DFT results

| Formula | Symmetry | Functional | Remark | Heat of formation [eV atom⁻¹] | expt. |
|---|---|---|---|---|---|
| Ba2Ag6AlGa3 | P-6m2 | r²SCAN | - | -0.20 | - |
| LaPtGe3 | I4mm | r²SCAN-L | - | -0.73 | - |
| Au3C | R-3m, No. 166 | PBEsol | - | 0.86 | - |
| W3Ta | Pm-3n, No. 223 | LDA | - | 0.12 | - |
| RbCsPtC2 | P3m1, No. 156 | TM | - | -0.01 | - |
| GaAl4As2P3 | I-4m2, No. 119 | TPSS | - | -0.55 | - |
| NbHfC | P3m1, No. 156 | PET-MAD-S 1.6 (machine-learned potential) | - | -0.73 | - |
| PdTeI2 | P21/m | r²SCAN+D3(BJ) | - | -0.45 | - |
| zinc telluride (ZnTe) | P63mc, No. 186 | LAK | doubtful: it includes the strain energy of another functional's geometry | -0.60 | ZnTe (F-43m): formation enthalpy -120 kJ/mol, or -0.61 eV/atom (298 K, thermochemical tables) |
| Sc5TiIn2N2 | I4/mmm | PET-OMat-S (machine-learned potential) | - | -1.09 | - |
| AgAl4 | R-3m, No. 166 | SevenNet-l3i5 (machine-learned potential) | - | -0.02 | - |
| Hf2BSe | P63/mmc, No. 194 | BLYP | - | -1.02 | - |